Calculated properties

In experiments on InN (wurtzite, P63mc), the bulk modulus is 140 GPa (300 K, adiabatic, derived from measured elastic constants). According to PBE+D3(BJ), InN (space group F-43m, no. 216) has a bulk modulus of 127 GPa. When unstrained CuGaO2 (R-3m) is measured, the density is 6.034 g/cm³ (X-ray). According to DFT-LDA, 2H-CuGaO2 (space group P63/mmc) (-0.5% biaxial strain in the (11-20) plane) has a lattice constant a of 2.934 Å, a lattice constant c of 11.26 Å, a density of 6.506 g/cm³, a mean distance to the nearest neighbour of 1.853 Å, a shortest distance from Ga to its first shell of neighbours of 1.964 Å and a longest distance from Ga to its first shell of neighbours of 1.973 Å. At the DFT (PBE) level, Cd2VAsO7 (space group C2/m) (C2/m order with 100% unlike pairs) (remark: doubtful: it includes the strain energy of another functional's geometry) shows an energy relative to the Cm order of -0.606 meV/atom. At the DFT (PBEsol) level, Al<sub>6</sub>BaEuRu<sub>4</sub> (space group P6/mmm, no. 191) shows a formation energy of -0.3 eV per atom. According to r2SCAN meta-GGA, CuIr (space group Pm-3m, no. 221) has a mean Fermi velocity of 4.829 10⁵ m/s and a spin polarisation near the Fermi level of -18.29 %. At the DFT-LDA level, Mo2AlC MAX phase (space group P63/mmc) (remark: doubtful: it includes the strain energy of another functional's geometry) shows a formation energy of -0.2 eV per atom. At the RPBE level, Ni2HfSnO6 (space group R3) shows a largest spin moment on one atom of 1.599 μB. According to DFT-LDA, Au2HgPb (space group P-6m2) (at 0.5 GPa) (remark: doubtful) has a lattice constant c of 16.57 Å. According to DFT (PBEsol), Ti3Ni3Al2 (space group Pm) (-1% biaxial strain in the (001) plane) has a volume of 13 Å³ per atom. According to WC+SOC, WSnTe4 (space group P3m1) (at 3 GPa) has a calculated band gap of 0.0 eV. According to PET-OMat-S (machine-learned potential), Ge<sub>2</sub>Sc<sub>2</sub>Te<sub>5</sub> (space group P-3m1, no. 164) (P-3m1 order with 14% unlike pairs) (remark: doubtful: it includes the strain energy of another functional's geometry) has an energy relative to the P-3m1 order with 29% unlike pairs of -27.34 meV/atom. According to DFT (PBEsol), O<sub>3</sub>PbRb<sub>2</sub> (space group Cmcm, no. 63) (+0.8% uniaxial strain along [100]) has a calculated smallest direct gap of 1.290 eV. According to HSE06@PBE, a two-dimensional (2D) nanosheet of MoSe<sub>2</sub> (-1% biaxial strain in its plane) has an ionization energy of 5.4 eV. According to AM05, a sheet of C has a lowest optical phonon at the zone centre (negative if imaginary) of 815.3 cm⁻¹. According to DFT-LDA, NbWTa2S3Te3Se2 (space group P3m1) (-3% biaxial strain in the (0001) plane) (remark: doubtful: it includes the strain energy of another functional's geometry) has an energy relative to the unstrained cell of -24.80 meV/atom. According to RPBE, Fe<sub>5</sub>Ge<sub>2</sub>MnSn<sub>2</sub> (space group Cm, no. 8) has a density of states within about 0.2 eV of the Fermi level of 0.540 states/eV per atom, a spin polarisation near the Fermi level of -4.77 % and a largest spin moment on one atom of 2.254 μB. At the Stillinger-Weber (force field) level, Cd<sub>2</sub>HgS<sub>2</sub>Se (space group P3m1, no. 156) shows a shear modulus (Hill average) of 31.69 GPa, a Young's modulus (Hill average) of 80.83 GPa, an elastic constant C11 of 106.2 GPa, an elastic constant C12 of 39.12 GPa, an elastic constant C13 of 35.20 GPa and an elastic constant C33 of 108.0 GPa. At the PET-OMAD-S (machine-learned potential) level, δ1-MoN shows an energy relative to the P63mc structure of 98.59 meV/atom. At the LAK level, Ca2HgSb (space group Fm-3m) (+1% biaxial strain in the (111) plane) shows a density of states within about 0.2 eV of the Fermi level of 0.723 states/eV per atom and a mean Fermi velocity of 5.770 10⁵ m/s. Experiment gives unstrained NaO3Ta (perovskite, Pnma) a band gap of 4.0 eV (powder, solid-state synthesis at 850 °C). According to HSE06 hybrid DFT, cubic perovskite NaO<sub>3</sub>Ta (+3% uniaxial strain along [001], other dimensions held) has a calculated smallest direct gap of 4.277 eV. At the DFT-LDA level, BiGaGe<sub>2</sub>Te<sub>5</sub> (space group P3m1, no. 156) (-4.5% biaxial strain in the (0001) plane) shows a volume of 26 Å³ per atom. At the rSCAN level, rock-salt CdTe (space group Fm-3m) (-3% biaxial strain in the (001) plane) shows a density of states within about 0.2 eV of the Fermi level of 0.309 states/eV per atom, a mean Fermi velocity of 5.578 10⁵ m/s, an energy relative to the unstrained cell of 16.83 meV/atom and a mean in-plane stress, positive in tension of -3.447 GPa. According to PET-MAD-S 1.6 (machine-learned potential), Sn2GeSeTe2 (space group P-3m1) has an elastic constant C44 of 40.05 GPa, a Poisson's ratio (Hill average) of 0.249, a longitudinal speed of sound in a polycrystal of 3.543 km/s, a transverse speed of sound in a polycrystal of 2.049 km/s and an elastic Debye temperature of 221.0 K. Experimentally, Co (cubic close-packed (fcc), nanocrystalline, Fm-3m) has an ordered moment of 1.8 μB (film, 21.6 nm, for Co, 300 K, SQUID magnetometry). According to DFT (PBE), β-Co has a density of states within about 0.2 eV of the Fermi level of 1.142 states/eV per atom, a mean Fermi velocity of 3.792 10⁵ m/s, a spin polarisation near the Fermi level of -73.60 % and a largest spin moment on one atom of 1.686 μB. At the DFT (PBE) level, AgBiO<sub>2</sub> (space group Pmc2<sub>1</sub>, no. 26) shows a calculated band gap of 0.9 eV. At the r2SCAN meta-GGA level, a two-dimensional (2D) nanosheet of PtS<sub>4</sub>Sn (+1% uniaxial strain along a shortest lattice vector) shows an ionization energy of 6.5 eV. At the SevenNet-l3i5 (machine-learned potential) level, ordered Ta<sub>0.5</sub>Nb<sub>0.5</sub>As<sub>0.5</sub>P<sub>0.5</sub> (space group Cm, no. 8) (-2.4% uniaxial strain along [010]) shows a volume of 17 Å³ per atom. At the MACE-MPA-0 (machine-learned potential) level, Au<sub>2</sub>In<sub>3</sub>Pd<sub>2</sub>Sn (space group Amm2, no. 38) shows a volume of 20 Å³ per atom. In experiments on O2Si (amorphous), the electron mass is 0.5 m_e (film, tunnelling effective mass, thermally grown thin oxide, Fowler-Nordheim tunnelling). At the revPBE level, orthorhombic tridymite (O<sub>2</sub>Si) (space group C222<sub>1</sub>, no. 20) shows an electron effective mass of 0.55 electron masses. At the r2SCAN meta-GGA level, AsO<sub>3</sub>Ru (space group R3m, no. 160) shows a volume of 13 Å³ per atom. At the HSEsol level, a sheet of Bi2SeTe2 shows a calculated smallest direct gap of 1.666 eV. At the DFT (PBEsol) level, FeMo (space group Cmme, no. 67) (+2% uniaxial strain along [100]) shows a magnetic moment of 1.0 μB per atom.